Within GGA-PBE, KNbO₃ in R3̄ (remark: doubtful: it includes the strain energy of another functional's geometry) is found to have a heat of formation of -2.6 eV/atom. In the lab, KNbO3 (orthorhombic perovskite, Amm2) shows a formation enthalpy of -1336 kJ/mol (powder, 298 K, oxide melt solution calorimetry with thermochemical cycle).
CaNdZnTaO₆ in F4̄3m was studied in GGA-PBE, where its heat of formation equals -2.6 eV/atom.
Within r2SCAN+rVV10, TaSi4Ge5 in I-4m2 (remark: doubtful: it includes the strain energy of another functional's geometry) is found to have a heat of formation of 0.3 eV/atom.
Within GGA-PBEsol, YSc₃Ga₃N₇ in I4mm (remark: doubtful: it includes the strain energy of another functional's geometry) is found to have a heat of formation of -1.4 eV/atom.
TaNbCN in R3m was studied in PET-OMAD-S (machine-learned potential), where its heat of formation equals -1.0 eV/atom.
Within SevenNet-0 (machine-learned potential), RuCoSi₄ in P4/mmm is found to have a heat of formation of -0.4 eV/atom.
cubic perovskite YAlO₃ in Pm3̄m was studied in LAK (remark: doubtful: it includes the strain energy of another functional's geometry), where its heat of formation equals -3.5 eV/atom. In experiments on YAlO3 (perovskite, Pnma), the formation enthalpy is -1813.4 kJ/mol (298 K).
Within PET-OMAD-S (machine-learned potential), InB₅AsSb₅ in Cm is found to have a heat of formation of 0.4 eV/atom.
Within r2SCAN+D3(BJ)-ATM, Mg₂CdZn₂Se₅ in Imm2 is found to have a heat of formation of -1.1 eV/atom.
Within PET-OMat-S (machine-learned potential), Hg₂Cd₂SeTe₃ in Pmmm is found to have a heat of formation of -0.2 eV/atom.
CaSbI in Fmmm was studied in LDA, where its heat of formation equals -1.1 eV/atom.
Within PBE+U, CaNi₂B₂O₇ in R3̄c is found to have a heat of formation of -2.1 eV/atom.
Within SCAN, InB₂N₂As in Cm (remark: doubtful: it includes the strain energy of another functional's geometry) is found to have a heat of formation of -0.1 eV/atom.
Be₂TaVC₂ in P6̄m2 was studied in MACE-MPA-0 (machine-learned potential), where its heat of formation equals -0.3 eV/atom.
Within vdW-DF, CoNiSi in P3m1 (remark: doubtful: it includes the strain energy of another functional's geometry) is found to have a heat of formation of -0.2 eV/atom.
SnZrTi2O8 in Pmm2 was studied in GGA-PBE (remark: doubtful: it includes the strain energy of another functional's geometry), where its heat of formation equals -2.6 eV/atom.
Within PBE+D3(BJ), Mo4S7Se in Pm is found to have a heat of formation of -1.0 eV/atom.
Within vdW-DF-cx, Co2NiAl6 in P-3m1 is found to have a heat of formation of -0.3 eV/atom.
KCuO in I4/mmm was studied in PBE+D3(BJ) (remark: doubtful: it includes the strain energy of another functional's geometry), where its heat of formation equals -1.0 eV/atom.
AuLi in P6₃/mmc was studied in PBE+D3(BJ), where its heat of formation equals -0.4 eV/atom.
BeHgZn₂Te₄ in C2 was studied in PET-OMat-S+D3(BJ) (machine-learned potential), where its heat of formation equals -0.3 eV/atom.
Within GGA-PBEsol, TeSe5 in C2 (remark: doubtful: it includes the strain energy of another functional's geometry) is found to have a heat of formation of 0.0 eV/atom.
A 2D sheet of HfSnS₂Se₂ was studied in GGA-PBE, where its heat of formation equals -0.8 eV/atom.
Within PBE+D3(BJ), Re₂SSe₃ in P6̄m2 is found to have a heat of formation of -0.2 eV/atom.